First-principles data

| crystal | symmetry | case | theory | remark | result | measured |
|---|---|---|---|---|---|---|
| HfPtS₄ | No. 164 | - | r2SCAN+D3(BJ) | - | softest optical mode frequency at q = 0 (negative if unstable) 27.17 1/cm | - |
| BaAlGaPo₄ | No. 23 | - | DD-r2SCANH | - | calculated E_gap 1.2 eV | - |
| AlB2N2P | I-4m2 | - | PET-OMAD-S (machine-learned potential) | without LO-TO splitting | ω_max(Γ) 898 1/cm | - |
| 1T-palladium ditelluride | - | - | LDA | - | atomic volume 23 Å^3/atom | volume = 23.90 Å³/atom (113 K, diffraction) |
| CdSO₄ (cadmium sulfate) | No. 63 | on the lattice of MgSO4 | DSH | - | calculated minimum direct band gap 8.496 eV | - |
| BaMg₂As₂ | No. 70 | - | PBEsol | - | softest optical mode frequency at q = 0 (negative if unstable) 37.67 1/cm; κ_l,avg (300 K) 1.195 W/(m·K); Tr(κ_L)/3 at 300 K with zero isotopic mass variance 1.204 W/(m·K) | - |
| Au₂SbCuIn₂ | No. 115 | - | SevenNet-l3i5 (machine-learned potential) | - | E_f 0.0 eV/atom | - |
| KNaYScSe₄ | No. 10 | - | r2SCAN | - | softest optical mode frequency at q = 0 (negative if unstable) 78.17 1/cm; relative permittivity ε_r (electronic contribution, averaged over directions) 5.546; n_avg (long-wavelength limit, mean over directions) 2.355 | - |